Simulation summary

crystal  symmetry  method  heat of formation [eV per atom]  measured
ScSn2SbS6  Pc  HSE06+D3  -0.9  -
titanium tin tungsten oxide (TiSnWO7)  C2  r²SCAN+rVV10  -2.5  -
cesium beryllium vanadium sulfide (CsBeVS3)  C2/m  DFT (r2SCAN)  -1.3  -
NiPt  R-3m  DFT (r2SCAN)  -0.1  NiPt (P4/mmm): formation enthalpy -19 kJ/mol, or -0.096 eV/atom (298 K, calorimetry)
LiCaP  P4/nmm  DFT (r2SCAN)  -1.2  -
Li6Mn2ON2S  P-1  DFT (r2SCAN)  -1.1  -
copper zinc nickel oxide (CuZnNiO3)  Cm  r²SCAN+U  -1.2  -
yttrium platinum titanium telluride (YPtTiTe5)  P-1  r²SCAN+rVV10  -0.9  -
CoPd7Ga4  P21/m  DFT (r2SCAN)  -0.5  -
LaAlGeS5  P2_1/c  r²SCAN+rVV10  -1.3  -
Li2Fe(O2)(PO4)  P21/m  r²SCAN+U  -2.1  -
copper ruthenium oxide (Cu5RuO4)  P2_1/m  DFT (r2SCAN)  -0.6  -
gadolinium palladium gold selenide (Gd2PdAuSe5)  P1  r²SCAN+rVV10  -1.2  -
ScSi3N5  Pnma  DFT (r2SCAN)  -1.4  -
iron molybdenum oxide (Fe2MoO6)  P-1  r²SCAN+U  -1.7  -
iron gallium sulfide (FeGa2S5)  Pmn2_1  r²SCAN+rVV10  -0.7  -
cesium europium oxide (Cs2EuO2)  P-3m1  DFT (r2SCAN)  -2.0  -
strontium titanium rhenium oxide (Sr2TiReO6)  Fm-3m  DFT (r2SCAN)  -2.9  -
ruthenium germanide (Ru3Ge2)  P2_1/m  DFT (r2SCAN)  -0.1  -
Be2B2O5  C2  DFT (r2SCAN)  -2.7  -
lanthanum magnesium nickel oxide (La2MgNiO5)  I4/mmm  r²SCAN+U  -3.0  -
copper vanadium sulfide (Cu3VS3)  R-3  r²SCAN+rVV10  -0.5  -
Ni6CoMn8O23F  P1  DFT (r2SCAN)  -1.8  -
copper nickel oxide (Cu2Ni2O5)  C2/m  r²SCAN+U  -0.9  -
Ti-Ga-Sn compound TiGa2Sn2  Fmmm  DFT (r2SCAN)  -0.2  -
manganese molybdenum oxide (Mn2MoO6)  P-1  r²SCAN+U  -2.0  -
Sm-Pt-Al compound Sm2Pt9Al14  I4/mmm  DFT-PBEsol  -1.0  -
Cd4Zn7CoMo12O48  P1  r²SCAN+U  -1.8  -
titanium gallium nitride (Ti2Ga2N)  C2/m  DFT (r2SCAN)  -0.9  -
TiIrZn  P-3m1  DFT (r2SCAN)  -0.7  -
Ti-Mn-Ru-Al compound TiMnRuAl  F-43m  DFT (r2SCAN)  -0.6  -
scandium fluoride (ScF3)  P6_322  DFT (r2SCAN)  -4.2  ScF3 (Pm-3m): formation enthalpy -396 kcal/mol (298 K)